Calculated properties

Calculations on VTiTaN3 (P3) with PBEsol (remark: without LO-TO splitting) yield a highest optical phonon frequency at Γ of 715 cm-1.

Calculations on Ga2IrSc (Cmcm) (pressurized to 4.5 GPa) with r2SCAN (remark: without LO-TO splitting) yield a highest optical phonon frequency at Γ of 247 cm-1.

Calculations on YPSe4 (P-1) with HSE06+D3 (remark: without LO-TO splitting) yield a highest optical phonon frequency at Γ of 487 cm-1.

With PET-OMat-S+D3(BJ) (machine-learned potential), we obtain for stannic fluoride (SnF4) (I-43m) (pressurized to 6 GPa) (remark: without LO-TO splitting) a highest optical phonon frequency at Γ of 586 cm-1.

Calculations on ordered ZrSi0.5Ge0.5O4 (I-4m2) (biaxial ε∥ = +2%, (110) plane) with PBEsol (remark: without LO-TO splitting) yield a highest optical phonon frequency at Γ of 927 cm-1.

With PET-OMat-S (machine-learned potential), we obtain for Al2ScN3 (I-4m2) (remark: without LO-TO splitting) a highest optical phonon frequency at Γ of 729 cm-1.

With PBEsol, we obtain for InSc2N3 (Immm) (biaxial ε∥ = -1.6%, (010) plane) (remark: without LO-TO splitting) a highest optical phonon frequency at Γ of 583 cm-1.

Calculations on ordered BaTeSe0.5S0.5 (P1) with r2SCAN (remark: without LO-TO splitting) yield a highest optical phonon frequency at Γ of 287 cm-1.

With PBEsol, we obtain for Pb2Cd2S3Te (Pm) (+4.5% uniaxial strain along [010], other dimensions held) (remark: without LO-TO splitting) a highest optical phonon frequency at Γ of 273 cm-1.

With rVV10, we obtain for PdSe2Cl6 (P-1) (pressurized to 4 GPa) (remark: without LO-TO splitting) a highest optical phonon frequency at Γ of 377 cm-1.

With r2SCAN, we obtain for Ga3GeCN3 (Pm) (at the lattice parameters of Ga3SiCN3) (remark: without LO-TO splitting) a highest optical phonon frequency at Γ of 795 cm-1.

Calculations on AlInO3 (R-3) with r2SCAN (remark: without LO-TO splitting) yield a highest optical phonon frequency at Γ of 693 cm-1.

Calculations on Sc3SbSe2 (Immm) (pressurized to 0.5 GPa) with HSE06 (remark: without LO-TO splitting) yield a highest optical phonon frequency at Γ of 280 cm-1.

With PET-OMat-S (machine-learned potential), we obtain for ordered Ta0.5Nb0.5Pt2Al3 (I4/mmm) (remark: without LO-TO splitting) a highest optical phonon frequency at Γ of 330 cm-1.

With MACE-MPA-0 (machine-learned potential), we obtain for Hf2CCd (R3m) (remark: without LO-TO splitting) a highest optical phonon frequency at Γ of 424 cm-1.

With HSE06, we obtain for Pd3Mg2Ca (P4/mmm) (remark: without LO-TO splitting) a highest optical phonon frequency at Γ of 274 cm-1.

With r2SCAN+D3(BJ), we obtain for TiHf2Se6 (R-3) (biaxial ε∥ = +1.5%, (0001) plane) (remark: without LO-TO splitting) a highest optical phonon frequency at Γ of 241 cm-1.

Calculations on ordered Cd0.5Hg0.25Zn0.25Se (P-4m2) with PBEsol (remark: without LO-TO splitting) yield a highest optical phonon frequency at Γ of 204 cm-1.

Calculations on Cu2CoPbO4 (P4/mmm) with PBEsol (remark: without LO-TO splitting) yield a highest optical phonon frequency at Γ of 563 cm-1.

As measured, In2S3 (tetragonal defect spinel, I41/amd) has a highest zone-centre phonon of 367 cm⁻¹ (Raman scattering). Calculations on diindium trisulfide (In2S3) (R-3) with PBEsol (remark: without LO-TO splitting) yield a highest optical phonon frequency at Γ of 323 cm-1.

Calculations on PbSnAu2Li2O4 (C2) with PBEsol (remark: without LO-TO splitting) yield a highest optical phonon frequency at Γ of 617 cm-1.

With r2SCAN+rVV10, we obtain for ordered MoS1.5Te0.5 (P3m1) (remark: without LO-TO splitting) a highest optical phonon frequency at Γ of 395 cm-1.

With r2SCAN, we obtain for ordered Cd0.25Zn0.75Se (Amm2) (remark: without LO-TO splitting) a highest optical phonon frequency at Γ of 224 cm-1.

With PBEsol, we obtain for Fe3Cu4Ga (P4/mmm) (on the lattice of Fe3Co4Ga) (remark: without LO-TO splitting) a highest optical phonon frequency at Γ of 311 cm-1.